Computed values

monoclinic LaSc3As4S4 (space group Pm, No. 6) by hybrid DFT (HSE06) → volume per atom 21 Å³ per atom
trigonal Li3ScAs2 (space group P-3m1, No. 164) by r²SCAN+SOC → volume per atom 16 Å³ per atom
monoclinic ordered Be2MgSe0.5Te2.5 (space group Cm, No. 8), under 3 GPa pressure by LAK (remark: doubtful) → reciprocal of the direction-averaged inverse hole effective mass 0.398 mₑ
C5H8Se3 (space group C2/c) by HSE06+D3 → volume per atom 14 Å³ per atom
trigonal Al3Se2S (space group P3m1, No. 156) by SG4 → average electron effective mass 0.52 mₑ
cubic Be3HgS4 (space group P-43m, No. 215) by SevenNet-0 (machine-learned potential) → longitudinal sound speed in the polycrystalline material 5.080 km s⁻¹, polycrystalline shear wave velocity 2.554 km s⁻¹, θD from the mean sound velocity 328.9 K
TiCu4Cd (space group F-43m) by DFT (PBEsol) → volume per atom 13 Å³ per atom
CFN (space group I4mm), at 4 GPa by HSE06+D3 → theoretical band-gap energy 7.7 eV
tetragonal SrAg2GeSi (space group I4mm, No. 107) by MS-PBEl → density of electronic states g(E) within roughly 0.2 eV on either side of the Fermi level 0.298 states/eV per atom
Ga2SSe2 (space group C2/m) by DFT (PBEsol) → formation energy from the elements -0.5 eV per atom
monoclinic Ag3HfF7 (space group Cm, No. 8) by hybrid DFT (HSE06) → theoretical minimum direct energy gap 3.466 eV
orthorhombic Ag2GeS2Te (space group Imm2, No. 44) by MS1 → theoretical band-gap energy 0.3 eV
rhombohedral MgCdPt3Si (space group R3m, No. 160) by DFT (PBEsol) → density of electronic states g(E) within roughly 0.2 eV on either side of the Fermi level 0.211 states/eV per atom
tetragonal Sc2FeAl4Sn2 (space group I4/mmm, No. 139) by MACE-MPA-0 (machine-learned potential) → volume per atom 19 Å³ per atom
triclinic ZnInAlSeTe3 (space group P1, No. 1) by DFT (PBEsol) → theoretical minimum direct energy gap 1.138 eV
triclinic ZnTl3AsSe4 (space group P1, No. 1), ε_biax = +1% in the (001) plane by HSEsol → theoretical minimum direct energy gap 0.681 eV
tetragonal TaCo2 (space group I4/mmm, No. 139) by PET-OMat-S (machine-learned potential) → volume per atom 13 Å³ per atom [expt.: TaCo2 (Fd-3m): volume 12.59 Å³/atom (diffraction)]
hexagonal WRuCo (space group P6_3/mmc, No. 194) by DFT-LDA → formation energy from the elements -0.1 eV per atom
rhombohedral COS (space group R3m, No. 160), under 0.5 GPa pressure by DFT-LDA → volume per atom 17 Å³ per atom
Sr2WAgO6 (space group C2/m), +1.2% uniaxial strain along [001] by DFT (PBEsol) → density of electronic states g(E) within roughly 0.2 eV on either side of the Fermi level 0.304 states/eV per atom, energy difference ΔE with respect to the unstrained lattice 0.651 meV/atom, σ (uniaxial, tension positive) 1.320 GPa
Mg2RuCu (space group P4/mmm) by r²SCAN-L → density of electronic states g(E) within roughly 0.2 eV on either side of the Fermi level 0.451 states/eV per atom, mean carrier speed at the Fermi energy 4.539 10⁵ m/s
orthorhombic ZnSiO3 (space group Amm2, No. 38), in the unit cell of ZnGeO3 by DFT (PBEsol) → shear modulus (VRH average) 38.08 GPa, Hill-averaged Young's modulus 94.91 GPa, Voigt-Reuss-Hill Poisson ratio ν_VRH 0.246, longitudinal sound speed in the polycrystalline material 5.867 km s⁻¹, polycrystalline shear wave velocity 3.404 km s⁻¹
orthorhombic Li5MnPt6 (space group Immm, No. 71) by DFT (PBEsol) (remark: not the ground state) → formation energy from the elements -0.4 eV per atom
CrWN2 (space group Cm) by hybrid DFT (HSE06) → maximum spin magnetic moment on a single atom 3.185 Bohr magnetons
MnOsSe2 (space group P-4m2) by MS0 → net spin moment 0.6 Bohr magnetons per atom
tetragonal AgCa2GaTe4 (space group I-42m, No. 121) by AK13 → theoretical band-gap energy 2.2 eV
hexagonal CuFeO2 (space group P6_3/mmc, No. 194), AFM ↑↑↓↓ by LDA (VWN) → net spin moment 0.0 Bohr magnetons per atom [expt.: CuFeO2 (delafossite, rhombohedral, R-3m): saturation moment per atom 1.25 μB (powder, in a saturating field, 8 K, pulsed-field magnetization)]
monoclinic CuCoSb2O7 (space group C2, No. 5), under 8 GPa pressure by TM → net spin moment 0.3 Bohr magnetons per atom
triclinic Ge3AsO4F3 (space group P1, No. 1) by HSEsol → theoretical minimum direct energy gap 4.863 eV
LaTa2Fe3 (space group P4/mmm), spins alternating (110) planes by DFT (PBEsol) → volumetric mass density 11.86 g/cm3, ⟨dNN⟩ 2.611 Å
rhombohedral Y4PdAu2Zn (space group R-3m, No. 166), -1% uniaxial deformation along [11-20] by PET-OMat-S (machine-learned potential) → volume per atom 23 Å³ per atom
WCuAl (space group Imma) by DFT (r2SCAN) → formation energy from the elements -0.1 eV per atom